SrSn2Se4 [Fdd2]; rVV10; volume: 30.9 A^3/atom [lab value: volume 28.99 Å³/atom (293 K, diffraction)]